C<sub>2</sub>H<sub>6</sub>N<sub>10</sub>O<sub>2</sub> (P-1) / optB86b-vdW / computed band gap: 3.4 eV
hexagonal diamond Si (P63/mmc) / MS0 / computed band gap: 1.1 eV; vs observed: band gap 1.2 eV (4-layer polytype, optical transmission)